First-principles data

Calculations on the point defect O_F (1-fold site) in a sheet of vanadium(IV) fluoride (VF4) (12.5% O doping) with DFT (LDA) (remark: doubtful) yield an electron affinity of 7.54 eV.

With BLYP, we obtain for the (11-20) surface of AuAg3 [R-3m] (8.6 Å film) (remark: doubtful) a DOS within ~0.2 eV of EF of 0.292 states/eV per atom.

Calculations on MgCdZnO3 [P3m1] with DFT-PBE yield a calculated band gap of 1.00 eV.

Calculations on ordered Cd0.25Mg0.75F2 [C2/m, No. 12] with DFT (LDA) yield a calculated width of the largest electronic gap close to EF of 5.043 eV and a calculated energy of the lowest unoccupied state relative to the highest occupied state of 5.043 eV.

With DFT-PBEsol, we obtain for the neutral point defect V_N (next to 4 B) in Al2 B3 N4 P1 [Cm, No. 8] (30 atoms per supercell) a calculated energy of the lowest unoccupied state relative to the highest occupied state of 0.000 eV.

Calculations on an isolated sheet of As1 Cl1 Ta1 [R3m, No. 160] (1 ML) with DFT-r2SCAN (remark: doubtful) yield a workfunction of 5.18 eV.

With HSE06@PBE, we obtain for the (0001) face of α-quartz silicon(IV) oxide [P3221, No. 154] (5.5 Å thick layer) an ionization potential (IP) of 9.64 eV. Measurements on SiO2 (amorphous) find an ionisation energy of 9.4 eV.

With DFT-r2SCAN, we obtain for the (11-20) face of AlB2-type hafnium diboride [P6/mmm, No. 191] (7.8 Å thick layer) an E_surf of 3.76 J m-2.

With SevenNet-0 (machine-learned potential), we obtain for the (11-20) face of ordered Sc0.5Al0.5N [P3m1, No. 156] (8.3 Å thick layer) an E_surf of 1.21 J m-2.

With DFT (LDA), we obtain for In4P2AsSb [Pmm2] an incompressibility of 60 GPa.

Calculations on the (010) face of cerussite (lead(II) carbonate) (5.2 Å thick layer) with SCAN yield a calculated band gap of 4.11 eV. As measured, bulk PbCO3 (Pnma) has a band gap of 4.4 eV.

Calculations on the (110) surface of zinc-blende ZnSe [F-43m] (12.2 Å film) with DFT-PBEsol yield an electron affinity of 3.96 eV. Experimentally, it has an electron affinity of 4.12 eV ((110) face, photoemission ionisation energy minus band gap).